HSE06 gives BaBiMg2Sb (Cm) a calculated band-gap energy of 1.25 eV.
PBEsol predicts that rock-salt MgSe has a calculated band-gap energy of 1.77 eV. When MgSe (zincblende, F-43m) is measured, the band gap is 4.0 eV.
HSE06 predicts that BaYAuTe3 (P21/m) has a calculated band-gap energy of 0.87 eV.
OFR2 predicts that Ge2Hg2Sr (I4/mmm) has a calculated band-gap energy of 0.00 eV.
r2SCAN predicts that Cu3SiZr2 (R-3m) has a calculated band-gap energy of 0.00 eV.
r2SCAN gives Ba2Cu (P-3m1) a calculated band-gap energy of 0.00 eV.
sX-LDA gives Ga2SeTe2 (Cc) a calculated band-gap energy of 1.71 eV. Experimentally, Ga2SeTe2 (defect zincblende with ordered vacancy planes, F-43m) has a band gap of 1.22 eV (optical transmission and reflectance).
DD-r²SCANH+SOC gives Ag3F7Si (Cm) (+3% biaxial strain in the (100) plane) a calculated band-gap energy of 5.06 eV.
r2SCAN gives AsLuTe (P4/nmm) a calculated band-gap energy of 0.00 eV.
WC predicts that RbAgS (P63/mmc) has a calculated band-gap energy of 0.24 eV.
HSEsol predicts that full-Heusler Pd2SnY (at 10 GPa) has a calculated band-gap energy of 0.00 eV. Measurements on Pd2SnY (Fm-3m) at ambient pressure find a band gap of 0 eV (a metal, no gap).
HSE06 predicts that Au2Cs3I (Immm) has a calculated band-gap energy of 3.24 eV.
r²SCAN+D3(BJ) predicts that AsIS (P3m1) has a calculated band-gap energy of 1.69 eV.
HISS gives ordered Mg1.5Cd1.5Zn2Sn (I4/mmm) a calculated band-gap energy of 0.00 eV.
HSEsol predicts that AgAu4Mg2 (I4/mmm) has a calculated band-gap energy of 0.00 eV.
HSE06 gives AlSiZn3 (P63mc) (on the lattice of Zn3GaAl) a calculated band-gap energy of 0.00 eV.
r2SCAN predicts that AlNi5 (Cmmm) (-4.5% uniaxial strain along [001]) has a calculated band-gap energy of 0.00 eV.
HSEsol gives Ag2PS3 (Imm2) (on the lattice of Ag2AsS3) (remark: doubtful: it relaxed to a cell whose proportions differ from the given one's by over 8%) a calculated band-gap energy of 0.00 eV.
DD-r²SCANH gives HfO8W2 (P-3m1) (+0.8% biaxial strain in the (0001) plane) a calculated band-gap energy of 6.81 eV.
r²SCAN+D3(BJ)-ATM gives FrO4Rb2Ta (I-42m) (-1% biaxial strain in the (001) plane) a calculated band-gap energy of 4.01 eV.
vdW-DF3-opt2 predicts that Al3IrNiPt (P4mm) has a calculated band-gap energy of 0.00 eV.
SCAN predicts that CGe3Si2Sn2 (Amm2) has a calculated band-gap energy of 0.00 eV.
HSE12 predicts that TiVGe (P4/nmm) has a calculated band-gap energy of 0.00 eV.
PBEsol gives ordered Mg0.5Cd0.5S (P3m1) (-3% uniaxial strain along [1-100], other dimensions held) a calculated band-gap energy of 1.87 eV.
HSE06 predicts that La2S3 (C2/c) has a calculated band-gap energy of 2.94 eV. As measured, La2S3 (phase not stated) has a band gap of 3.0 eV.
revTPSS predicts that D022 Al3Nb (-0.5% uniaxial strain along [100]) has a calculated band-gap energy of 0.00 eV. Experiment gives unstrained Al3Nb (phase not stated) a band gap of 0 eV (metallic, no gap).
GW (G₀W₀@HSE06) gives BrF3PdRbTl (Pm) (+2% biaxial strain in the (001) plane, other dimensions held) a calculated band-gap energy of 4.94 eV.
GFN1-xTB (tight binding) gives 1T-S2Ti (-1% uniaxial strain along [11-20]) (remark: doubtful: it relaxed to a cell whose proportions differ from the given one's by over 8%) a calculated band-gap energy of 0.00 eV. Experimentally, unstrained S2Ti (C6 (CdI2 type), P-3m1) has an optical gap of 0.7 eV (298 K, near-stoichiometric, slightly Ti-rich).
MN12-SX gives trigonal BaSi2 (P-3m1) a calculated band-gap energy of 0.00 eV. Measurements on BaSi2 (Pnma) find a band gap of 1.3 eV.
r2SCAN gives AuTa5 (C2/m) a calculated band-gap energy of 0.00 eV.
HSE06 predicts that InAl4Sb5 (Imm2) (+1.5% biaxial strain in the (001) plane) has a calculated band-gap energy of 1.54 eV.
HSE06 gives O4PbPt (P2/m) (on the lattice of SnPtO4) a calculated band-gap energy of 1.76 eV.